Simulation summary

Task: estimate the r²SCAN+D3(BJ) result for AlB3Sb4 (C2/m, #12).
Answer: volume 20 Å^3/atom

Q: What does Stillinger-Weber (force field) give for the cadmium zinc sulfide Cd3Zn5S8 (P3m1, #156)?
A: The volume is 22 Å^3/atom.

Q: What does revPBE give for wurtzite gallium arsenide (-0.75% uniaxial deformation along [11-20])?
A: The volume is 25 Å^3/atom.
In the lab, unstrained GaAs (F-43m) shows a volume of 22.59 Å³/atom (diffraction).

Task: estimate the PBEsol result for HgMnSSe (R3m, #160).
Answer: magnetic moment 0.0 μB/atom

Task: estimate the LDA result for BAlSbAs (Pmc21) (Pm order with 67% unlike pairs) (remark: doubtful: it includes the strain energy of another functional's geometry).
Answer: energy per atom referenced to the Pm-ordered phase with 50% unlike pairs -28.11 meV atom⁻¹

Task: estimate the rSCAN result for the chromium titanium niobium nitride CrTiNbN3 (P-3m1, #164) (+3.6% uniaxial deformation along [0001]).
Answer: calculated E_gap 0.0 eV

Task: estimate the PBEsol result for K4ZnP2 (R-3m) (on the lattice of K4CdP2) (remark: without LO-TO splitting).
Answer: top zone-centre optical mode 393 cm⁻¹
In experiments on unstrained K4ZnP2 (R-3m), the highest zone-centre phonon is 415 cm⁻¹ (powder, far-infrared absorption).

Task: estimate the LDA result for Mn2SbPSe6 (R3, #146) (+2.4% biaxial strain parallel to (0001)).
Answer: calculated E_gap 0.0 eV

Q: What does r²SCAN give for Ag2ClI (R-3m, #166)?
A: The electron effective mass m* is 0.23 m0.

Task: estimate the HSE06@PBE result for GeSiO4 (P2_1, #4).
Answer: calculated E_gap 6.0 eV

Task: estimate the PET-OMat-S (machine-learned potential) result for the cesium vanadium lead bromide Cs2VPbBr6 (Fm-3m, #225).
Answer: modulus of rigidity (Hill average) 10.92 GPa, Hill Young's modulus E_H 28.26 GPa, elastic tensor component C11 48.53 GPa, elastic tensor component C12 9.93 GPa and elastic tensor component C44 7.32 GPa

Q: What does Stillinger-Weber (force field) give for Cd3SSeTe (P3m1, #156)?
A: The modulus of rigidity (Hill average) is 27.50 GPa, the Hill Young's modulus E_H is 69.72 GPa, the elastic tensor component C11 is 85.93 GPa, the elastic tensor component C12 is 31.06 GPa, the elastic tensor component C13 is 30.03 GPa and the elastic tensor component C33 is 96.82 GPa.

Task: estimate the PBEsol result for LaYV2O6 (P-3m1) (spins ferromagnetic).
Answer: formation enthalpy -2.8 eV atom⁻¹

Task: estimate the MACE-MPA-0+D3(BJ) (machine-learned potential) result for the potassium lanthanum hafnium oxide KLaHf2O6 (P4/mmm, #123) (remark: without LO-TO splitting).
Answer: top zone-centre optical mode 787 cm⁻¹

Q: What does SevenNet-l3i5 (machine-learned potential) give for Ni2GaBi intermetallic (Pmn2_1, #31) (-1.5% uniaxial deformation along [001])?
A: The volume is 16 Å^3/atom.

Q: What does PBE give for TiWO5 (Pc) (on the lattice of HfWO5)?
A: The average nearest-neighbor distance is 1.810 Å and the Ti-site bond length averaged over the 5 nearest neighbours is 2.024 Å.